Calculated properties

Q: What does GGA-PBEsol give for AlIn$_3$P$_4$ (P$\bar{4}$3m) (-3% uniaxial strain along [111], other dimensions held) (remark: doubtful)?
A: The static dielectric constant ε$_0$ is 13.

Q: What does optB86b-vdW give for Ti$_2$AlC MAX phase?
A: The density of states N(E) averaged over approximately E$_F$ ± 0.2 eV is 0.351 states/eV per atom.

Task: estimate the AM05 result for SrCaSSe (R3m).
Answer: calculated lowest direct bandgap 2.944 eV

Q: What does HSE give for Sn$_3$GeSe$_4$ (Pm) (-2.25% uniaxial strain along [010])?
A: The calculated lowest direct bandgap is 1.509 eV.

Q: What does N12 give for Hf$_2$NiS$_4$ (Cm)?
A: The E$_{form}$ is -1.3 eV atom⁻¹.

Q: What does PBEsol+DMFT give for TaW$_2$MoAs$_4$ (Pmm2) (on the lattice of TaW2MoP4)?
A: The largest long-lived d-shell local moment in the paramagnetic state is 0.086 μB, the instantaneous d-shell moment (maximum over sites) is 1.737 μB and the mass enhancement m*/m is 1.034.

Task: estimate the SCAN result for SiC (Imm2).
Answer: calculated energy gap 0.5 eV
When SiC (3C) is measured, the band gap is 2.3 eV (indirect; same value listed for 0 K and room temperature).

Q: What does HISS+SOC give for IrSnTe (P21/c) (-4.5% biaxial strain in the (001) plane)?
A: The calculated energy gap is 0.7 eV.

Q: What does PET-MAD-S 1.6 (machine-learned potential) give for YRhGe$_3$ (I4mm)?
A: The lowest zone-center optical phonon frequency (negative if imaginary) is 84.92 cm-1.

Q: What does vdW-DF-C09 give for Zr$_3$Si$_5$ (P$\bar{6}$2m)?
A: The average volume per atom is 17 Å³ per atom.

Q: What does optB88-vdW give for L12 ZrAl3 (Pm-3m)?
A: The density of states N(E) averaged over approximately E$_F$ ± 0.2 eV is 0.468 states/eV per atom and the Fermi-surface average of v$_F$ is 6.976 10⁵ m/s.

Task: estimate the r²SCAN result for Cu2Sb-type MnAlGe.
Answer: density of states N(E) averaged over approximately E$_F$ ± 0.2 eV 0.326 states/eV per atom, near-E$_F$ spin polarization 47.01 % and largest local magnetic moment (spin contribution) 2.599 μB
When it is measured, the ordered moment is 1.4 μB (powder, for Mn, neutron diffraction).